Simulation summary

ScOs2 [P63/mmc], +0.5% uniaxial strain along [1-100]; r2SCAN; calculated energy gap: 0.0 eV; vs measured: unstrained ScOs2 (P63/mmc): band gap = 0 eV (a metal, no gap)
hexagonal manganese diboride (MnB2) [No. 191], +1.6% biaxial strain parallel to (0001), zero out-of-plane strain; r2SCAN; net magnetic moment μ: 0.0 Bohr magnetons per atom; vs measured: unstrained MnB2 (AlB2 type, P6/mmm): saturation moment per atom = 0.0833 μB (bulk magnetic measurements)
rhombohedral manganese sulfide (MnS) [No. 166], under biaxial strain of +1.6% in the (0001) plane; PBEsol; calculated energy gap: 0.5 eV
fcc platinum; SCAN; bulk modulus B: 297 GPa; vs measured: bulk modulus = 278 GPa (compressibility)
orthorhombic TiGeSi [No. 22], under biaxial strain of -0.5% in the (001) plane; PBEsol; d_max from Si to its first coordination shell: 2.798 Å; lattice strain perpendicular to the (001) planes: 0.199 %
molybdenum ditelluride (MoTe2), two-dimensional crystal; PBE+SOC; VBM depth below vacuum: 4.7 eV
orthorhombic Mg4SSeTe2 [No. 44]; LDA; conduction-band effective mass: 0.24 m_0
CaF2 [P42/mnm]; r2SCAN; formation energy: -4.2 eV per atom; vs measured: CaF2 (fluorite, Fm-3m): formation enthalpy = -1219.6 kJ/mol (298 K)
TiTa [Cmmm], -0.8% uniaxial strain along [100]; EAM (force field); volume: 18 Å3/atom
orthorhombic ScNbMo2Fe2 [No. 44], uniaxially strained by +1% along [010]; PW91; density of states within about 0.2 eV of the Fermi energy: 1.054 states/eV per atom; strain energy per atom: 1.025 meV per atom; uniaxial tensile stress (negative in compression): 2.247 GPa
orthorhombic Ag2CuSn [No. 25], under biaxial strain of -1% in the (001) plane; LDA (remark: doubtful: the k-mesh, or the interpolation on it, may be too coarse); density of states within about 0.2 eV of the Fermi energy: 0.295 states/eV per atom
trigonal MgHgZnS3 [No. 156], under biaxial strain of -1.6% in the (0001) plane; PBEsol; lattice parameter along the a axis: 3.907 Å; unit-cell edge length c: 9.945 Å; density ρ: 4.881 g/cm³; nearest-neighbor distance averaged over all atoms: 2.391 Å; minimum first-shell coordination distance d_min of Mg: 2.418 Å; d_max from Mg to its first coordination shell: 2.430 Å